DFT results

1. Ba2ZrSnO6 [P4/mmm], +1% uniaxial strain along [100]: rigid-ion Morse (force field) energy relative to the unstrained cell 1.238 meV/atom, uniaxial stress, positive in tension 2.702 GPa
2. TaWMo [Fmm2, #42], biaxially strained by +1.5% in the (001) plane: PBE lattice constant a 3.259 Å, lattice constant b 4.657 Å, lattice constant c 13.37 Å, density 15.08 g/cm³, mean distance to the nearest neighbour 2.731 Å, shortest distance from W to its first shell of neighbours 2.705 Å
3. tetragonal SrZrO3 [I4/mcm, #140]: PET-OMAD-S (machine-learned potential) volume 14 Å³/atom [measured: SrZrO3 (Pnma): volume = 13.79 Å³/atom (diffraction)]
4. Zr10AlSi6Sn [P-31m, #162]: r2SCAN formation energy -0.7 eV/atom
5. PtNi2 [Immm, #71], uniaxial [100] strain of -1%: PBEsol magnetic moment 0.6 μB/atom
6. calcite CaCO3 [R-3c], -0.8% biaxial strain in the (0001) plane: r2SCAN lattice constant a 4.981 Å, lattice constant c 17.15 Å, density 2.706 g/cm³, mean distance to the nearest neighbour 1.504 Å, shortest distance from O to its first shell of neighbours 1.291 Å, longest distance from O to its first shell of neighbours 1.291 Å [measured: unstrained CaCO3 (calcite, R-3c): a = 4.99, c = 17.04 Å, density = 2.7 g/cm³]
7. SiGe [C2/m], -1.5% biaxial strain in the (100) plane: PBE lattice constant a 13.20 Å, lattice constant b 3.910 Å, lattice constant c 11.05 Å, density 3.873 g/cm³, mean distance to the nearest neighbour 2.388 Å, shortest distance from Si to its first shell of neighbours 2.360 Å
8. galena (PbS) [Fm-3m, #225], uniaxial [111] strain of +1.2%: SCAN volume 26 Å³/atom [measured: unstrained PbS (Fm-3m): volume = 25.98 Å³/atom (200 K, diffraction)]
9. SnWO5 [Cc, #9]: PBEsol volume 12 Å³/atom
10. Al6PAs5 [P3m1], on the lattice of Ga6PAs5: PBE calculated smallest direct gap 2.181 eV
11. Zr2TiSnTe8 [P2/m, #10]: LDA density of states within about 0.4 eV of the Fermi level 0.448 states/eV per atom
12. CsNiCl3 [P6_3/mmc, #194], uniaxial [0001] strain of -1.2%: vdW-DF-cx magnetic moment 0.4 μB/atom
13. Mo3S4Te2, two-dimensional crystal, uniaxially strained by -0.8% along a shortest lattice vector: PBE0@PBE calculated smallest direct gap 2.838 eV
14. BaCaTi2O6 [P4/mmm, #123], at 12 gigapascals: r2SCAN lattice constant a 3.857 Å, lattice constant c 7.696 Å, density 5.353 g/cm³, mean distance to the nearest neighbour 2.068 Å, shortest distance from Ca to its first shell of neighbours 2.649 Å, longest distance from Ca to its first shell of neighbours 2.728 Å
15. NbP [I4_1md, #109], uniaxial [110] strain of -3%: LDA (remark: without LO-TO splitting) highest zone-center phonon 407 cm-1 [measured: unstrained NbP (I41md): highest zone-centre phonon = 391 cm⁻¹ (single crystal, Raman at room temperature)]
16. FeNbSe4 [Cm], +0.5% biaxial strain in the (100) plane: r2SCAN density of states at the Fermi level 0.240 states/eV per atom
17. beta-Ag2Te, biaxially strained by +1.5% in the (001) plane: LDA density of states within about 0.4 eV of the Fermi level 0.151 states/eV per atom
18. TiNb3O8 [Immm, #71], biaxially strained by -1% in the (001) plane: PBEsol volume 11 Å³/atom
19. Cd3Al2O6 [R3m]: PBE (remark: doubtful) density of states within about 0.4 eV of the Fermi level 0.051 states/eV per atom
20. L10 FePd [P4/mmm]: AM05+SOC magnetic moment 1.7 μB/atom [measured: FePd (alloy, Fm-3m): saturation moment per atom = 1.685 μB (magnetic induction)]
21. Hf2CO [R-3m, #166]: LDA volume 12 Å³/atom
22. ZrTaNb4N6 [P3m1]: PET-MAD-S 1.6 (machine-learned potential) elastic constant C44 171.2 GPa
23. TiN: PBEsol (remark: without LO-TO splitting) highest zone-center phonon 536 cm-1
24. cubic CsPbBr3 [Pm-3m]: PET-OMat-S (machine-learned potential) longitudinal speed of sound in a polycrystal 2.554 km/s, transverse speed of sound in a polycrystal 1.337 km/s, elastic Debye temperature 126.8 K
25. ZrN [P6_3/mmc, #194], uniaxial [0001] strain of -0.5%: PBEsol (remark: without LO-TO splitting) highest zone-center phonon 651 cm-1
26. TiSn2S5Se [P3m1, #156]: LDA formation energy -0.8 eV/atom
27. rutile TiO2 [P42/mnm]: PBE volume 11 Å³/atom [measured: volume = 10.39 Å³/atom (300 K, diffraction)]
28. BaSrW2O8 [I-4, #82]: WC (remark: doubtful) electron effective mass 1.95 m_e
29. ordered Sn0.5Ge2.5N4 [F-43m, #216], +1.6% uniaxial deformation along [001], cell otherwise fixed: GLLB-SC electron effective mass 0.15 m_e
30. CaPbTi2O6 [P4/mmm]: LDA (VWN) calculated smallest direct gap 1.958 eV
31. LaYAl2O6 [I-42m], -2% biaxial strain in the (001) plane: optB86b-vdW (remark: doubtful) hole mass (harmonic mean over directions) 0.982 m_e
32. CdHgS2 [P3m1]: PET-MAD-S 1.6 (machine-learned potential) (remark: without LO-TO splitting) highest zone-center phonon 289 cm-1